In experiments on unstrained LiBaB3S6 (Cc), the volume is 22.00 Å³/atom (diffraction). According to PET-OMat-S (machine-learned potential), LiBaB3S6 (Cc) ((001) in-plane biaxial strain of +2%) has a volume of 24 Å³/atom. At the GFN1-xTB (tight binding) level, In3AlN4 (Cm) shows a volume of 16 Å³/atom. At the PBE level, CrAu4Ag (Cmc21) shows a volume of 18 Å³/atom. According to PBEsol, CoCu2 (I4/mmm) ((110) in-plane biaxial strain of +2%) has a volume of 11 Å³/atom. When PbZrO3 (Pbam) is measured, the volume is 14.25 Å³/atom (300 K, diffraction). According to PBE+rVV10L, cubic PbZrO3 (Pm-3m) has a volume of 15 Å³/atom. At the PET-MAD-S 1.6 (machine-learned potential) level, ScGaO3 (Pnma) (uniaxially strained by -1.5% along [001]) shows a volume of 10 Å³/atom. Experimentally, unstrained LiBGeO4 (I-4) has a volume of 9.99 Å³/atom (diffraction). According to SevenNet-0 (machine-learned potential), LiBGeO4 (I-4) ((001) in-plane biaxial strain of -2.4%) has a volume of 10 Å³/atom. According to SevenNet-l3i5 (machine-learned potential), ordered Hf0.25Zr0.75C (C2/m) ((010) in-plane biaxial strain of -1.5%) has a volume of 13 Å³/atom. At the PBE+D3(BJ) level, CuIn (R-3m) shows a volume of 18 Å³/atom. At the PET-OMat-S (machine-learned potential) level, Cu5NiSn2 (Amm2) shows a volume of 14 Å³/atom. According to rigid-ion Morse (force field), Ba2TiSnO6 (P4/mmm) ((001) in-plane biaxial strain of -1.5%) has a volume of 13 Å³/atom. According to PET-OMat-S (machine-learned potential), Co2Cu3 (R-3m) (+1% biaxial strain in the (0001) plane) has a volume of 12 Å³/atom. At the SevenNet-l3i5 (machine-learned potential) level, BiAlPAs (Pmm2) (at 1 GPa) shows a volume of 28 Å³/atom. At the LAK level, Ta3NbC4 (Cmmm) shows a volume of 11 Å³/atom. As measured, Si (Fd-3m) has a volume of 20.02 Å³/atom (300 K, diffraction). At the GFN1-xTB (tight binding) level, 4H-Si (P63/mmc) shows a volume of 22 Å³/atom. According to EAM (force field), FeCo2Ni (Cmmm) ((001) in-plane biaxial strain of -1.5%) has a volume of 11 Å³/atom. According to rev-vdW-DF2, As2CoAlO6 (Pmm2) has a volume of 12 Å³/atom. At the PBEsol level, Ba2MnVO6 (Pmm2) (+3% biaxial strain in the (001) plane) shows a volume of 13 Å³/atom. At the SCAN level, Sc3GaC (Pm-3m) shows a volume of 18 Å³/atom. According to r2SCAN, In6PAs3Sb2 (P3m1) (+1.2% biaxial strain in the (0001) plane) has a volume of 25 Å³/atom. In experiments on unstrained SiC (51-layer polytype, R3m), the volume is 10.34 Å³/atom (diffraction). At the PBE level, 51R-SiC (R3m) (+1.6% biaxial strain in the (0001) plane) shows a volume of 11 Å³/atom. Measurements on CoFe (Pm-3m) find a volume of 11.66 Å³/atom (diffraction). At the r2SCAN level, B2 CoFe (Pm-3m) shows a volume of 11 Å³/atom. According to PBE, LiHo12Mn6 (Im-3) has a volume of 24 Å³/atom. At the MACE-MPA-0 (machine-learned potential) level, In3GaP4 (P-43m) shows a volume of 25 Å³/atom. At the PBE+D3(BJ) level, VS2 (P-3m1) shows a volume of 16 Å³/atom. At the PET-MAD-S 1.6 (machine-learned potential) level, SnGeO4 (Cmmm) (+4.5% uniaxial strain along [100]) shows a volume of 11 Å³/atom. At the MACE-MPA-0 (machine-learned potential) level, Mg3Cu3As4 (P-43m) shows a volume of 20 Å³/atom. Experiment gives GeO2 (P42/mnm) a volume of 9.20 Å³/atom (diffraction). According to r2SCAN, rutile GeO2 (P42/mnm) has a volume of 9 Å³/atom. At the PBEsol level, ordered GaP0.2As0.8 (Cm) shows a volume of 22 Å³/atom. At the LDA level, FeNiGe (P63/mmc) (+1.6% biaxial strain in the (11-20) plane) (remark: doubtful) shows a volume of 11 Å³/atom. According to r2SCAN, Ga4Al2P3As3 (P3m1) (+0.5% uniaxial strain along [11-20]) has a volume of 22 Å³/atom. According to PBE, famatinite-type Cu3AsSe4 (uniaxially strained by +1.5% along [100]) has a volume of 22 Å³/atom.